Calculations on monoclinic Sn$_2$V$_3$O$_9$ [Cc, No. 9] with PBE+U yield a lattice constant a of 7.953 Å, a lattice constant b of 16.77 Å, a lattice constant c of 7.182 Å and a β of the conventional cell of 120.4 °.

Calculations on monoclinic IrTiSi$_2$ [P2$_1$/m, No. 11] (uniaxially strained by +1.5% along [001]) with PBEsol yield a lattice constant a of 4.628 Å, a lattice constant b of 3.967 Å, a lattice constant c of 6.197 Å, a density of 8.774 g/cm³, a mean distance to the nearest neighbour of 2.427 Å and a shortest distance from Ti to its first shell of neighbours of 2.433 Å.

Calculations on Ca2AuGaO4 [P4/mmm] with PBE yield a lattice constant a of 4.151 Å, a lattice constant c of 6.379 Å, a density of 6.207 g/cm³ and a mean distance to the nearest neighbour of 2.209 Å.

Calculations on FePt2Ni4 [R-3m] (-0.8% biaxial strain in the (0001) plane) with PBE yield a lattice constant a of 2.632 Å, a lattice constant c of 44.19 Å, a density of 12.79 g/cm³, a mean distance to the nearest neighbour of 2.541 Å, a shortest distance from Pt to its first shell of neighbours of 2.632 Å and a longest distance from Pt to its first shell of neighbours of 2.693 Å.

Calculations on hexagonal ordered Sn$_{0.5}$Si$_{0.5}$C [P6$_3$mc, No. 186] (uniaxially strained by -1.5% along [11-20]) with PBEsol yield a lattice constant a of 3.318 Å, a lattice constant c of 10.94 Å, a density of 5.490 g/cm³, a mean distance to the nearest neighbour of 1.944 Å, a shortest distance from Sn to its first shell of neighbours of 2.089 Å and a longest distance from Sn to its first shell of neighbours of 2.193 Å.

With PBE+D3(BJ), we obtain for trigonal ordered Sn$_{0.75}$Ge$_{0.25}$Se$_2$ [P-3m1, No. 164] a lattice constant a of 7.569 Å, a lattice constant c of 5.967 Å, a density of 5.949 g/cm³ and a mean distance to the nearest neighbour of 2.655 Å.

Calculations on trigonal ordered W$_{0.25}$Mo$_{0.75}$Se$_{0.25}$Te$_{1.75}$ [P3m1, No. 156] with rev-vdW-DF2 yield a lattice constant a of 3.505 Å, a lattice constant c of 27.89 Å, a density of 8.079 g/cm³, a mean distance to the nearest neighbour of 2.703 Å, a shortest distance from W to its first shell of neighbours of 2.731 Å and a longest distance from W to its first shell of neighbours of 2.733 Å.

Calculations on MnP-type RhGe with PBE yield a lattice constant a of 5.712 Å, a lattice constant b of 3.346 Å, a lattice constant c of 6.487 Å, a density of 9.404 g/cm³, a mean distance to the nearest neighbour of 2.493 Å and a shortest distance from Ge to its first shell of neighbours of 2.493 Å. Experimentally, it has a = 5.704, b = 3.215, c = 6.504 Å (orthorhombic MnP-type, Pnma setting, single crystal X-ray diffraction, on the paper's own axes) and a density of 9.7 g/cm³ (experimental, not X-ray).